| compound | symmetry | case | theory | remark | computed band gap [eV] | expt. |
|---|---|---|---|---|---|---|
| Bi2Se2Te | R3m | sheet, 3 layers | PBEsol+D3 | doubtful: the gap is so narrow that the bands may be crossed or inverted | 0.09 | bulk Bi2Se2Te (alloy, R-3m): band gap 0.25 eV (ARPES at 10-80 K) |
| MoWS<sub>3</sub>Se | Pmc2<sub>1</sub>, no. 26 | - | r2SCAN+D3(BJ) | - | 1.02 | - |
| Sc-Zr-Fe compound ScZr<sub>2</sub>Fe | - | (001) thin film, approximately 8 Å thick, indexed in the unit cell of the ordered structure | HSE06 | - | 0.00 | - |
| Rb2WBr6(111) slab | #225 | 17.9 Å slab | GGA-PBEsol | - | 0.00 | - |